Calculations on simple cubic tin with GGA-PBEsol yield an elastic constant C44 of 4.11 GPa and a Poisson's ratio (Hill average) of 0.376. Experiment gives Sn (I41/amd) a Poisson's ratio of 0.36. With MACE-MPA-0 (machine-learned potential), we obtain for Ga4Al2SbAs5 (P3m1, trigonal) (remark: without LO-TO splitting) a highest zone-center phonon of 330 cm⁻¹. Calculations on Sn2Ge2SSe3 (R-3m, rhombohedral) with PET-MAD-S 1.6 (machine-learned potential) yield a volume of 24.2 Å³ per atom. With GGA-PBE, we obtain for GaAlN2 (P3m1) a formation energy of -0.90 eV per atom. Calculations on CSi5N8 (R-3m) with GFN1-xTB (tight binding) yield an electron effective mass of 0.52 electron masses. With GGA-PBEsol, we obtain for CaF2-type platinum dialuminide (under biaxial strain of +2% in the (001) plane, other dimensions fixed) a density of states within about 0.2 eV of the Fermi level of 0.403 states/eV per atom, a mean Fermi velocity of 9.754 10⁵ m/s, an energy relative to the unstrained cell of 12.26 meV/atom and a mean in-plane stress, positive in tension of 5.525 GPa. Calculations on Ag2TaNbO6 (Amm2, orthorhombic) with mBJ (remark: doubtful) yield a hole mass (harmonic mean over directions) of 1.544 m_e. Calculations on α-bismuth ferrite ((0001) plane strained biaxially by +0.75%) with GGA-PBEsol yield an electron effective mass of 4.27 electron masses. Calculations on In3GaSe4 (P3m1, trigonal) (uniaxial strain ∥ [0001]: +1%) with PBE+D3(BJ) yield an electron effective mass of 0.08 electron masses. With WC, we obtain for LaLu2ScO6 (P3m1, trigonal) (remark: doubtful) a hole mass (harmonic mean over directions) of 1.354 m_e. Calculations on Ti4Ge3C (P-43m) with DFT-LDA yield a volume of 19.6 Å³ per atom. Calculations on CdFe2SiO6 (P-3m1, trigonal) with GGA-PBEsol yield a volume of 10.6 Å³ per atom.